Computed values

HSE gives the Y₂NiGe₆ (010) surface in No. 38 (4.0 Å film) (remark: doubtful: it includes the strain energy of another functional's geometry) a surface energy γ of 1.07 J/m2.
AM05 predicts that aluminum incorporated on the silicon sublattice (Al_Si) in Mg₂SnSiN₄ in No. 82 (under -1.5% of biaxial strain in the (001) plane, 1 in 4) (remark: doubtful: it includes the strain energy of another functional's geometry) has a substitution energy of 2.46 eV.
r²SCAN predicts that the (11-20) surface of RhAl3 in P63/mmc (8.5 Å film) has a density of states within about 0.2 eV of the Fermi energy of 0.279 states/eV per atom.
HISS gives iron incorporated on the copper sublattice (Fe_Cu) in chalcopyrite CuGaTe₂ (1 in 8) a calculated largest Eg near the Fermi energy of 1.781 eV, a calculated energy of the lowest unoccupied state relative to the highest occupied state of 1.781 eV, a M_tot per cell of 3 μ_B and a largest atomic spin magnetic moment of 2.856 μ_B. In the lab, undoped CuGaTe2 (I-42d) shows a band gap of 1.2 eV.
GGA-PBEsol gives a neutral tungsten antisite on the nickel site (W_Ni) in WCo₂Ni in No. 123 (32-atom cell) a density of states within about 0.4 eV of the Fermi energy of 0.809 states/eV per atom.
sX-LDA gives Na2ZrTeO6 in R-3 a calculated energy band gap of 4.60 eV.
LDA gives Ir₄Rh₆NiPt₃ in No. 1 a calculated energy band gap of 0.00 eV.
r2SCAN+SOC gives the Ti₃Ge (001) surface in No. 63 (9.1 Å film) a density of states within about 0.2 eV of the Fermi energy of 1.288 states/eV per atom.
r²SCAN predicts that the ScNiSn (100) surface in No. 62 (9.9 Å film) has a density of states within about 0.2 eV of the Fermi energy of 0.487 states/eV per atom.
EAM (force field) predicts that WMoPd₄ in No. 123 has a polycrystalline shear modulus in the Voigt-Reuss-Hill approximation of 29.94 GPa, a polycrystalline Young's modulus (Hill) of 84.01 GPa, a c11 of 214.4 GPa, a c12 of 90.63 GPa, a c13 of 131.1 GPa and a c33 of 166.2 GPa.
GGA-PBEsol predicts that CaMg₅InGa in No. 15 has a compression modulus of 39 GPa.
GGA-PBEsol predicts that the ScPd₃Au₃ (0001) surface in No. 148 (9.3 Å film) has a density of states within about 0.2 eV of the Fermi energy of 0.449 states/eV per atom.
HISS gives the (0001) surface of Ir in P63/mmc (4.4 Å film) a calculated energy band gap of 0.00 eV. Experiment gives bulk Ir (Fm-3m) a band gap of 0 eV (a metal, no gap).
HSE gives AgAsO₃ in No. 148 a calculated Eg^dir of 2.048 eV.
GGA-PBEsol gives a neutral tungsten antisite on the yttrium site (W_Y) in YWN₃ in No. 161 (40-atom cell, from the pure elements) a ΔEf of 5.24 eV.
GGA-PBEsol gives the CaZnGe (11-20) surface in No. 187 (8.4 Å film) a work function φ of 3.63 eV.
r²SCAN predicts that the Ba₃Sr₄ (101) surface in No. 139 (9.5 Å film) has a surface energy γ of 0.37 J/m2.
BEEF-vdW predicts that the Ta₅W₂ (0001) surface in No. 166 (13.0 Å film) has a calculated energy band gap of 0.00 eV.
HSE gives the BNbO₄ (110) surface in No. 216 (5.4 Å film) an E_vac − E_CBM of 4.59 eV.
r²SCAN gives IrPt₂₃Ag₈ in No. 123 a cell length a of 7.932 Å and a c of 7.925 Å.
GGA-PBEsol gives a neutral magnesium vacancy (V_Mg) (next to 7 Ag and 7 Mg) in Mg₄Ag₃ in No. 148 (28-atom cell, Ag-rich) (remark: doubtful) a ΔEf of -0.12 eV.
r2SCAN+D3(BJ)-ATM gives the CaZn₂Si₂ (100) surface in No. 139 (4.2 Å film) a calculated energy band gap of 0.00 eV.
HSE12 predicts that the (001) surface of Sc2Ta3C4 in C2/m (20.6 Å film) has a density of states within about 0.2 eV of the Fermi energy of 0.221 states/eV per atom.
vdW-DF2 predicts that the SnZnO₂ (010) surface in No. 6 (11.9 Å film) (remark: doubtful: it includes the strain energy of another functional's geometry) has a surface energy γ of 0.42 J/m2.